Simulation summary

TiCl (space group C2/m)
functional: r2SCAN+U+rVV10
mean atomic volume: 20.0 Å³ per atom

Cs6AsBr2Cl (space group P2_1/c)
functional: r2SCAN+rVV10
mean atomic volume: 50.1 Å³ per atom

FeGaF6 (space group P21/c)
functional: DFT (r2SCAN)
mean atomic volume: 12.1 Å³ per atom

Hf2FeCoAs2 (space group P-4m2)
functional: DFT-PBE
mean atomic volume: 16.6 Å³ per atom

K2Ba4AuBi3 (space group I4/mmm)
functional: hybrid DFT (HSE06)
mean atomic volume: 45.0 Å³ per atom

Fe5Al8 (space group I4/mmm)
functional: DFT (r2SCAN)
mean atomic volume: 13.9 Å³ per atom

Ni2Al2Si (space group P-3m1)
functional: DFT-PBE
mean atomic volume: 13.3 Å³ per atom

thallium iodide (space group I4_1/a)
functional: DFT-PBE
mean atomic volume: 44.0 Å³ per atom
experiment: TlI (Pm-3m): volume = 36.99 Å³/atom (diffraction)